First-principles data

We ran r2SCAN-D4 on Cd-ZIF with F at the 2-, 4- and 5-positions of the linker and found that its density is 1.19 g/cm^3. We ran r2SCAN on FeNbB [P-62m, hexagonal] and found that its E_form is -0.51 eV/atom. When Ga2In2As3P at +1.9% strain is calculated with VASP (mBJ), the common logarithm of the Auger coefficient for the direct eeh process is -30.31 cm⁶/s, the log10 of the direct hhe Auger coefficient is -28.75 cm⁶/s and the valley offset ΔE from Γ to the lower of X and L is 0.459 eV. We ran r2SCAN+rVV10 on CsCl-type FeV and found that its largest local moment is 2.38 Bohr magnetons, its magnetization is 0.39 T and its abs(P(EF)) is 42 %. When FeV (Pm-3m) is measured, the ordered moment is 0.9 μB (for Fe, ordered alloy, sublattice average, slight atomic disorder, neutron diffraction) and the saturation moment per atom is 0.49 μB (CuZn type, 0 K, ordered state). When a body-centered cubic Ta(110) slab is calculated with r2SCAN, the electron work function is 4.85 eV. Experimentally, it has a work function of 4.8 eV (bcc, single crystal, (110) face, thermionic emission). When 1T-Nb2CS2 is calculated with rev-vdW-DF2, the density is 5.46 g/cm^3 and the density of states at the Fermi level is 0.28 per eV per atom. We ran r2SCAN on Ba6Sb4O9 [P3m1, trigonal] and found that its density is 5.46 g/cm^3, its E_compound − E_competing phases is 88 meV per atom and its atomization energy per atom is 4.72 eV/atom. We ran r2SCAN on La2BaSe4 [I-42d, tetragonal] and found that its total magnetic moment per atom is 0.00 μB/atom. We ran a Pourbaix diagram (r2SCAN, with tabulated energies of ions and oxides) on Ga7Pd5 [R-3m, rhombohedral] (pH: 7) and found that its Pourbaix decomposition energy at pH 7 and 0 V is 0.43 eV/atom, its fraction of non-O, non-H atoms dissolved or released as gas at pH 7 and 0 V is 0.0 % and its Pilling–Bedworth ratio for the O-containing solids formed at pH 7 and 0 V is 0.6. We ran r2SCAN on an AuPrSi(0001) slab [P63/mmc, hexagonal] and found that its electron work function is 1.87 eV. We ran r2SCAN+rVV10 on BiHf2 [C2/m, monoclinic] and found that its atomic volume is 23.4 Å³/atom. We ran r2SCAN on ZnCu2Zr [Fm-3m, cubic] and found that its calculated band gap is 0.00 eV. We ran a hybrid's calculation of manganese's light (HSE06 ΔSCF on r2SCAN+U's structure, scaled to measurement) on ZnH4P2O4 [Pmma, orthorhombic] and found that its luminescence energy of divalent manganese is 1.82 eV. When a Ru2Si(001) slab [Pnma, orthorhombic] is calculated with r2SCAN, the electron work function is 4.62 eV. We ran VASP (PBEsol with hybrid band edges) on Cu2O doped to 10^17.5 cm⁻³ with nitrogen and grown at 1100 °C with the anion chemical potential a fraction 1 of the way from the anion-poor to the anion-rich limit and found that its dopant supersaturation is 0.419 eV. When a ScBa3Te2S3(11-20) slab [P63/mcm, hexagonal] is calculated with r2SCAN+rVV10, the electron work function is 1.95 eV. We ran VASP (PBEsol with hybrid band edges) on a sample of BAs with 10^19 Be and 10^15.37 N dopant atoms per cubic centimeter that was grown at 900 °C (anion share 0.5, hydrogen pressure 10^−1 bar) before annealing at 600 °C (remark: in holes, at the solubility limit) and found that its log10 of the maximum achievable doping in cm⁻³ is 17.08. When the H interstitial in Tl3BO3 [P63/m, hexagonal] is calculated with r2SCAN+rVV10, against HSE06's band edges, the donor level of interstitial hydrogen below the conduction-band minimum is 0.45 eV, the acceptor ionisation energy (EA − EV) is 1.61 eV and the depth of the deepest CTL from the closest band edge is 0.45 eV. When Rh5ZrRbAs2 [P4/mmm, tetragonal] is calculated with PBE, the E_form is -0.62 eV/atom. We ran PBE on Tc4ThLa [P-3m1, trigonal] and found that its density is 10.79 g/cm^3, its E_compound − E_competing phases is 53 meV per atom, its atomization energy per atom is 6.37 eV/atom and its density of states at the Fermi level is 1.15 per eV per atom. When 4H-SiC, doped with 10^18.6 cm⁻³ Al, grown at 1600 °C with anion share 1 is calculated with HSE06 defect energies in mass action (remark: in holes, at the solubility limit), the log10 of the maximum achievable doping in cm⁻³ is 18.28. We ran PBE on Sn4Au3Cs [P-3m1, trigonal] and found that its density is 8.43 g/cm^3, its E_compound − E_competing phases is 52 meV per atom, its atomization energy per atom is 3.01 eV/atom and its density of states at the Fermi level is 0.45 per eV per atom. We ran r2SCAN on Ga4Cr2Hf [I4/mmm, tetragonal] and found that its E_form is -0.23 eV/atom. When In3La7Ca2N3 [Cmmm, orthorhombic] is calculated with PBE, the density is 5.97 g/cm^3, the E_compound − E_competing phases is -2 meV per atom, the atomization energy per atom is 4.58 eV/atom and the density of states at the Fermi level is 0.52 per eV per atom.